DFT results

[GGA-PBEsol] lanthanum palladium arsenide (LaPdAs) [P-6m2]: lowest optical phonon at the zone centre (negative if imaginary) = 32.59 cm⁻¹
[PET-OMat-S (machine-learned potential)] Ta5Ga2C3 [R-3m]: volume = 13.8 Å³/atom
[MACE-MPA-0 (machine-learned potential)] Mn2Sn [P-62m]: bulk modulus = 84 GPa
[OFR2] TaFe3 intermetallic [Fm-3m]: magnetic moment = 1.26 μB/atom
[PBE0] C2H2N2S [Pnma], at 2 GPa: calculated band gap = 3.84 eV
[HSE03] titanium aluminum carbide (Ti3AlC2) [P6_3/mmc]: calculated band gap = 0.00 eV [experiment: band gap = 0 eV (MAX phase, a metal, no gap)]
[r²SCAN] Hf3IrPdIn3 intermetallic [P-6], (11-20) biaxial strain, ε = -2%: lattice constant c = 3.247 Å, density = 12.57 g/cm³, mean distance to the nearest neighbour = 2.784 Å, shortest distance from Ir to its first shell of neighbours = 2.699 Å, longest distance from Ir to its first shell of neighbours = 3.247 Å, strain normal to the (11-20) plane = 1.990 %
[r2SCAN+SOC] Sr2GeTe4 [P2_1/m]: hole mass (harmonic mean over directions) = 0.341 m_e
[r²SCAN] lead tin cadmium telluride (Pb2SnCdTe4) [R3m], R3m configuration, 10% heteroatomic pairs: formation energy = -0.42 eV/atom
[r2SCAN+rVV10] PtTe2 [P21/c]: bulk modulus = 81 GPa
[SCAN+rVV10] ScOBr [C2/m]: calculated smallest direct gap = 3.874 eV
[r²SCAN] Cd7MgS6Se2 [P3m1]: electron effective mass = 0.16 m_e
[MACE-MPA-0 (machine-learned potential)] pyrite-type SiO2 [Pa-3]: volume = 7.5 Å³/atom [experiment: SiO2 (P3121): volume = 12.56 Å³/atom (diffraction)]
[r²SCAN] Bi2TeO6 [Aea2], (001) biaxial strain, ε = -1.5%: hole mass (harmonic mean over directions) = 2.658 m_e, energy relative to the unstrained cell = 4.888 meV/atom, mean in-plane stress, positive in tension = -3.654 GPa
[r²SCAN] PuBi [Fm-3m]: density of states within about 0.2 eV of the Fermi level = 2.594 states/eV per atom, mean Fermi velocity = 1.225 10⁵ m/s, spin polarisation near the Fermi level = 93.69 %, largest spin moment on one atom = 5.073 μB [experiment: ordered moment = 0.5 μB (for Pu)]
[HLE16] scandium cobalt vanadium oxide (Sc2CoVO6) [R3]: calculated band gap = 0.00 eV
[r²SCAN] RuBi2 intermetallic [C2/m]: lattice constant a = 13.56 Å, lattice constant b = 3.941 Å, lattice constant c = 6.159 Å, density = 11.03 g/cm³, mean distance to the nearest neighbour = 2.742 Å, β of the conventional cell = 108.3 °
[r²SCAN] Cd3SbI3 [Pm]: volume = 41.6 Å³/atom
[r²SCAN] zinc gallium tin arsenide (ZnGaSnAs3) [Imm2]: bulk modulus = 64 GPa
[PET-OMat-S (machine-learned potential)] ordered Mg0.6Zn0.4Se0.2Te0.1S0.7 [Pm] (remark: without LO-TO splitting): highest zone-center phonon = 385 cm-1
[r²SCAN] ordered Mg0.5Hg0.5PbAs2 [I-4]: formation energy = -0.10 eV/atom
[r²SCAN] InAl4N5 [Imm2]: formation energy = -1.32 eV/atom
[HSE] ordered In0.5Ga0.5S0.5Te0.5 [Ima2], external pressure of 4.5 GPa (remark: doubtful: two programs disagree under PBEsol): lattice constant b = 7.569 Å, lattice constant c = 7.678 Å
[GGA-PBEsol] AgPtCuAl5 [P4mm]: volume = 15.0 Å³/atom